SbFeO3 [R3m] by DFT-r2SCAN -> volume 13.0 Å^3/atom
ZnIn₅ [R32, #155], +1% biaxial strain in (0001), no Poisson relaxation by DFT-r2SCAN (remark: doubtful) -> E(ε) − E(0) 1.132 meV/atom
Au₃Cu [Pm3̄m, #221] by DFT (LDA) -> volume 15.5 Å^3/atom; vs lab value: volume 15.76 Å³/atom (diffraction)
Ta2WN3 [R32] by SevenNet-l3i5 (machine-learned potential) -> volume 10.5 Å^3/atom
aluminum antimonide (AlSb) [F4̄3m, #216] by DFT-PBE -> calculated minimum direct band gap 1.425 eV; vs lab value: smallest direct gap 2.22 eV
In₂Al₄AsPSb₄ [P3m1, #156], shear strain of +1.12% between the [11̄00] and [112̄0] directions by DFT-PBE -> mean NN distance 2.615 Å, shortest As nearest-neighbour distance 2.597 Å, d_max from As to its first coordination shell 2.676 Å
Ta2CrN3 [P-6m2], at 4 GPa by DFT (LDA) -> volume 9.5 Å^3/atom
Ag₂CdPb [Pmm2, #25] by DFT-PBE -> B0 54 GPa